DFT results

Compound  Space group  Functional  Remark  Result  experiment
Rb3Au3Bi2  #166  r²SCAN+rVV10  -  calculated smallest direct gap including spin–orbit coupling (SOC) 1.07 eV  -
Ca4PtO6  #167  HSE  -  calculated VBM–CBM gap 4.20 eV  -
RbMn(NO2)3  #146  r²SCAN+U  -  number of electrons in occupied 4p states per Rb atom 6.0; normalized first moment of the occupied Rb 4p projected density of states about the VBM -9.45 eV; number of electrons in occupied 3d states per Mn atom 5.2; normalized first moment of the occupied Mn 3d projected density of states about the VBM -2.65 eV; number of electrons in occupied 2p states per N atom 2.6; normalized first moment of the occupied N 2p projected density of states about the VBM -6.85 eV  -
quaternary Heusler CrFeCoGa  -  r²SCAN  -  ε2^inter(3 eV) 15; ε2^inter(5 eV) 7.5  -
La2NiIrB2N2  #115  r²SCAN  -  mean atomic volume 13.5 Å³ per atom  -
MgMn4O8  #166  r²SCAN+U  -  EFG tensor eigenvalue Vzz for Mg -1.28 ×10²¹ V/m²; electric field gradient asymmetry η at the magnesium nucleus 0.00; abs(CQ) for Mg 6.18 MHz; highest ν_NQR(Mg) 1.85 MHz  -
Li3La2PaSe6  #12  HSE  -  calculated VBM–CBM gap 0.00 eV  -
Y2AuIn3  #25  r²SCAN  -  number of electrons in occupied 5p states per In atom 2.3; occupied In 5p band centre relative to EF -2.86 eV  -
BiMgIrO6  P-31c  r²SCAN  -  magnetic moment per atom 0.00 Bohr magnetons per atom  -
C9H13NO4  #9  r²SCAN with spin–orbit coupling  -  r2SCAN gap with SOC 3.57 eV  -
Gd3OsAl3Ge2  P-62m  r²SCAN  -  magnetic moment per atom 2.38 Bohr magnetons per atom  -
BaNpO2(PO4)·H2O  #14  r²SCAN  -  mean atomic volume 13.0 Å³ per atom  volume 13.16 Å³/atom (diffraction)
SrGdCuTeSe2  #63  r²SCAN+rVV10  -  mean atomic volume 26.9 Å³ per atom  -
perovskite CeLuO3  -  r²SCAN+U  -  μ0M 0.16 T  -
RuPt  R-3m  r²SCAN  -  abs. cross section per particle volume (small sphere in water, 400–700 nm) 6.9 μm²/μm³; abs. cross section per particle volume (small sphere in water, 700–1350 nm) 1.6 μm²/μm³  -
V2BC  Cmcm  r²SCAN  -  EFG tensor eigenvalue Vzz for B 0.34 ×10²¹ V/m²; electric field gradient asymmetry η at the boron nucleus 0.55; abs(CQ) for B 0.329 MHz; highest ν_NQR(B) 0.173 MHz; EFG tensor eigenvalue Vzz for C -1.32 ×10²¹ V/m²; electric field gradient asymmetry η at the carbon nucleus 0.04  -
Zr4CoCuAs2  Pm  r²SCAN  metallic, and in good metals electrons carry most of the heat  bulk-to-shear modulus ratio 1.72; speed of longitudinal sound waves 5.81 km s⁻¹; S-wave velocity VS 3.32 km s⁻¹; average speed of sound 3.69 km s⁻¹; Debye temperature (ΘD) 420 K; minimum lattice contribution to the thermal conductivity 1.0 W m-1 K-1  -
RaPb3Cl8  #221  r²SCAN+rVV10  -  highest ν_NQR(Cl) 3.91 MHz  -
C14H10BrNS  #2  r²SCAN+rVV10  -  average QTAIM atomic volume of C 10.4 Å³; average QTAIM atomic volume of H 6.7 Å³; average QTAIM atomic volume of N 15.2 Å³; average QTAIM atomic volume of S 25.8 Å³; average QTAIM atomic volume of Br 35.9 Å³  -
AlC4N2H4Br3  #15  r²SCAN+rVV10 shifted to the HSE06 gap  -  long-wavelength limit of the optical refractive index n∞ 1.82; electronic part of the relative permittivity (εel) 3.32; index of refraction at 589 nm 1.87; long-wavelength birefringence 0.064; Δn at 589 nm 0.071; constringence 20  -
Y2NiGa12  #125  r²SCAN  -  average QTAIM atomic volume of Y 16.8 Å³; average QTAIM atomic volume of Ni 14.3 Å³; average QTAIM atomic volume of Ga 18.4 Å³  -
FrSc5S8  #12  r²SCAN  -  mean atomic volume 23.3 Å³ per atom  -
HfAlSi  #63  r²SCAN  -  average QTAIM atomic volume of Hf 14.8 Å³; average QTAIM atomic volume of Al 9.8 Å³; average QTAIM atomic volume of Si 24.6 Å³  -
C5H6N4  #2  r²SCAN+rVV10  -  band gap pressure coefficient -12.5 meV/GPa; calculated change in band gap per unit volumetric strain 0.18 eV; calculated rate of change of the minimum vertical gap with the natural logarithm of volume 0.18 eV; hydrostatic bulk modulus 14.3 GPa  -
Na2MgNpS4  #10  HSE  -  calculated lowest direct bandgap 2.72 eV  -
Cu6AuSn  #187  r²SCAN  -  copper 3d density of states at the Fermi energy per eV per copper atom 0.099; gold 5d density of states at the Fermi energy per eV per gold atom 0.081; tin 5s density of states at the Fermi energy per eV per tin atom 0.073; tin 5p density of states at the Fermi energy per eV per tin atom 0.46  -
TiNb2V2B6  #65  r²SCAN  -  ε2^inter(3 eV) 16; ε2^inter(5 eV) 11  -
Rb2KUTe4  P2/m  r²SCAN+rVV10  -  average electron effective mass 3.50 m0  -
Cu2AlSe3  #9  r²SCAN  -  unscreened plasma frequency 2.51 eV; vF,rms 3.14 ×10⁵ m/s; product of resistivity and mean free path 26.1 ×10⁻¹⁶ Ω m²; ħω_p,min 2.16 eV; highest plasma frequency ωp in any direction 2.93 eV; ρλ along the most favorable axis 18.7 ×10⁻¹⁶ Ω m²  -
Ca3Ni2Pt7  #166  r²SCAN  -  minimum Ni–Pt interatomic distance 2.52 angstrom; distance between nearest platinum atoms 2.66 angstrom; minimum Ca–Ni interatomic distance 3.09 angstrom; minimum Ca–Pt interatomic distance 3.10 angstrom  -
CaCuZn2  #160  r²SCAN  -  abs(CQ) for Cu 32.3 MHz; highest ν_NQR(Cu) 16.2 MHz  -
Mn(HF2)2  Fddd  r²SCAN+U  -  critical temperature for antiferromagnetic order 16 K; mean-field ordering temperature 26 K; paramagnetic Curie temperature θp -30 K; width of the magnon spectrum 2.9 meV; maximum magnon velocity v_max 1.1 km s⁻¹; slowest spin-wave velocity vsw 0.59 km s⁻¹  -